Within SevenNet-l3i5 (machine-learned potential), beta-Zn2V2O7 [No. 12] (+3% biaxial strain parallel to (010), zero out-of-plane strain) is found to have an energy difference ΔE with respect to the unstrained lattice of 16.03 meV atom⁻¹ and an average in-plane normal stress (+ tensile, − compressive) of 6.223 GPa.
Within LDA, Mn2FeCo [Pmm2] (+2% uniaxial strain along [001], other dimensions held) (remark: doubtful) is found to have an electronic density of states near the Fermi level (within about 0.2 eV) of 1.188 states/eV per atom and an average Fermi velocity of 2.675 10⁵ m/s.
Within PBEsol, Hf2TiN3 [No. 164] ((0001)-plane biaxial strain: -1.5%) is found to have a (0001) out-of-plane strain of 1.326 %.
Measurements on unstrained Te (P3121) find a volume of 33.99 Å³/atom (diffraction). trigonal Te [P3121] (-1% biaxial strain in the (0001) plane) was studied in r2SCAN, where its average volume per atom equals 35.5 Å^3/atom.
In experiments on unstrained SnSb (Fm-3m), the volume is 28.79 Å³/atom (diffraction). Within SevenNet-l3i5 (machine-learned potential), rock-salt SnSb [No. 225] ((001)-plane biaxial strain: +2.4%) is found to have an average volume per atom of 30.9 Å^3/atom.
Within r2SCAN, NbTiS4 [No. 31] is found to have a ρ of 3.825 g cm⁻³, a mean nearest-neighbour (NN) spacing of 2.403 Å, a unit-cell parameter a of 3.392 Å and a mean distance between the sulfur site and the 3 closest atoms of 2.439 Å.
Within PBEsol, NiCu3 [No. 139] is found to have a formation energy from the elements of 0.01 eV per atom.
CuInO3 [No. 160] was studied in PBEsol, where its average volume per atom equals 11.3 Å^3/atom.
A sheet of GeSb2Te4 was studied in MS2 (remark: doubtful), where its IP equals 5.10 eV.
Within WC, Cu4CoPtNi2 [No. 123] is found to have a total magnetic moment per atom of 0.32 μB/atom.
ordered GaP0.5As0.5 [No. 156] (P3m1 ordering, 33% unlike pairs) was studied in r²SCAN+D3(BJ), where its average volume per atom equals 21.4 Å^3/atom.
Within PET-OMAD-S (machine-learned potential), Cd2SSe [R3m] (+3% biaxial strain in the (0001) plane) is found to have an average volume per atom of 27.3 Å^3/atom.
MgCdW2O8 [No. 3] was studied in PBE (remark: doubtful), where its average electron effective mass equals 2.41 m_e.
hexagonal K3Sb was studied in PBE (remark: without LO-TO splitting), where its top zone-centre optical mode equals 129 cm^-1.
TaTi2IrO8 [No. 47] was studied in r2SCAN, where its formation energy from the elements equals -2.67 eV per atom.
Within PBE, NbWO5 [No. 6] (P = 12 GPa) is found to have a unit-cell parameter a of 3.718 Å, a b lattice parameter of 3.755 Å, a lattice parameter c of 6.426 Å, a ρ of 6.659 g cm⁻³, a mean nearest-neighbour (NN) spacing of 1.888 Å and a mean distance between the niobium site and the 5 closest atoms of 1.945 Å.